- BeZn2S3 in P3m1: B3LYP calculated lowest direct band-gap energy E_dir 4.511 eV
- delafossite CuGaO₂ in R3̄m, at a pressure of 15 GPa: GGA-PBEsol incompressibility 230 GPa; vs experiment: CuGaO2 (delafossite, R-3m) at ambient pressure: bulk modulus = 202 GPa (powder)
- NaInO2 in R-3m: GGA-PBEsol calculated E_gap 0.87 eV; vs experiment: NaInO2 (rhombohedral delafossite, R-3m): band gap = 3.9 eV (powder, diffuse reflectance spectroscopy)
- half-Heusler TiCoSb, ε_biax = +2.4% in the (001) plane, all other strains zero: WC E_strained − E_unstrained 21.95 meV per atom, mean in-plane stress σ∥ (positive = tensile) 8.273 GPa